Q: What does RPBE give for rhombohedral perovskite praseodymium aluminate?
A: The bulk modulus is 171 GPa.

Q: What does DD-r²SCANH with spin-orbit coupling give for body-centered cubic silver phosphate (at the r²SCAN equilibrium geometry)?
A: The calculated least direct gap is 2.86 eV.

Q: What does rVV10 give for 2H-molybdenum diselenide in P63/mmc, hexagonal?
A: The isotropic shear modulus is 30.6 GPa, the isotropic Young's modulus is 76.1 GPa, the isotropic Poisson's ratio is 0.242, the elastic constant C11 is 160 GPa, the elastic constant C12 is 41.3 GPa and the elastic constant C13 is 14.1 GPa.
When MoSe2 (P63/mmc) is measured, the C11 is 191 GPa (single crystal, micro-Brillouin light scattering) and the C12 is 49 GPa (single crystal, micro-Brillouin light scattering).

Task: estimate the revPBE+D3 result for Ni2VGa in Fm-3m.
Answer: volume 11.6 Å³ per atom
In the lab, it shows a volume of 12.23 Å³/atom (diffraction).

Task: estimate the DFT-PBE result for AlCl3 in C2/m.
Answer: formation energy -1.56 eV per atom
In experiments on it, the formation enthalpy is -704.3 kJ/mol, or -1.825 eV/atom (298.15 K, evaluated thermochemical table).

Task: estimate the revPBE+D3 result for B3CsGeO7 in Pna21, orthorhombic.
Answer: calculated least direct gap 4.75 eV
In experiments on B3CsGeO7 (Pna21), the band gap is 5.76 eV.

Task: estimate the B3LYP result for URu2Si2 in I4/mmm.
Answer: lattice constant a 4.221 Å and lattice constant c 9.653 Å
In experiments on it, a = 4.124, c = 9.582 Å (body-centred tetragonal, 4.2 K, quoted earlier experiment).

Q: What does revTPSS give for diyttrium carbide electride?
A: The lattice constant a is 3.604 Å and the lattice constant c is 18.285 Å.
When Y2C (R-3m) is measured, a = 3.616, c = 17.965 Å.